FeNaO₂ (space group C2/m), +2% [001] uniaxial strain by DFT-PBEsol => highest spin moment of any atom 3.649 μ_B, E_strain 1.818 meV per atom, σ_uniaxial (tensile > 0) 3.010 GPa; vs lab value: unstrained FeNaO2 (β, Pna21): ordered moment = 4.2 μB (for Fe, 290 K)
InLaSrO₄ (space group I4mm) by r2SCAN+rVV10 => effective mass of electrons 0.69 m_0
rock-salt CdS (space group Fm-3m) by AM05 => average volume per atom 19.9 A^3/atom; vs lab value: CdS (F-43m): volume = 24.81 Å³/atom (diffraction)
Nb₄SeTe₇ (space group Pm) by rev-vdW-DF2 => heat of formation -0.48 eV per atom
PdCoFe₂ (space group P4/mmm), (001) plane strained biaxially by -4.5% by PET-OMat-S (machine-learned potential) => lowest ω_opt(Γ) (< 0 if imaginary) 108.5 cm-1
Ni₂Co₂SiGe (space group P-6m2), pressure: 2 GPa by DFT-PBE => relative volume change -0.977 %
Ga₂TeSe, two-dimensional crystal, uniaxial strain of -1% in the sheet plane, transverse to the shortest primitive vector by DFT (r2SCAN) => E_strain 0.799 meV per atom, uniaxial stress (tension positive) -0.674 N/m
WMoS2Se2 (space group P-6m2), +0.75% uniaxial strain along [1-100] by r2SCAN+D3(BJ)-ATM => direction-averaged hole mass m_h (harmonic mean) 0.768 m_0, E_strain 0.681 meV per atom, σ_uniaxial (tensile > 0) 1.496 GPa
SnSi2Ge3 (space group I-4m2), -1.5% biaxial strain in the (001) plane by DFT-PBE => calculated lowest direct bandgap 0.214 eV
AlInPSb (space group Pmm2), +1.5% [100] uniaxial strain by PET-OMat-S (machine-learned potential) => average volume per atom 28.2 A^3/atom
Fe₂SeTe (space group P-3m1) by DFT-PBE (remark: doubtful) => density of states N(E) averaged over approximately E_F ± 0.2 eV 1.048 states/eV per atom, spin polarization near the Fermi level -38.40 %
beta-pyrochlore W₂CsO₆ by DFT (LDA) => density of states N(E) averaged over approximately E_F ± 0.4 eV 0.501 states/eV per atom
h-ScN by GW (G0W0@PBE) => calculated E_gap 1.44 eV; vs lab value: ScN (Fm-3m): band gap = 0.9 eV
AlGaSb₂ (space group R3m), (0001) plane strained biaxially by +1.5% by DFT-PBE => lowest ω_opt(Γ) (< 0 if imaginary) 45.84 cm-1
SiGe (space group R-3m), ε = +2% along [11-20], all other strain components zero by Tersoff (force field) => E_strain 4.418 meV per atom, σ_uniaxial (tensile > 0) 3.293 GPa
VK₃O₄ (space group I-42m), pressure: 4 GPa by DFT-PBE => average volume per atom 19.0 A^3/atom; vs lab value: VK3O4 (I-42m) at ambient pressure: volume = 17.82 Å³/atom (diffraction)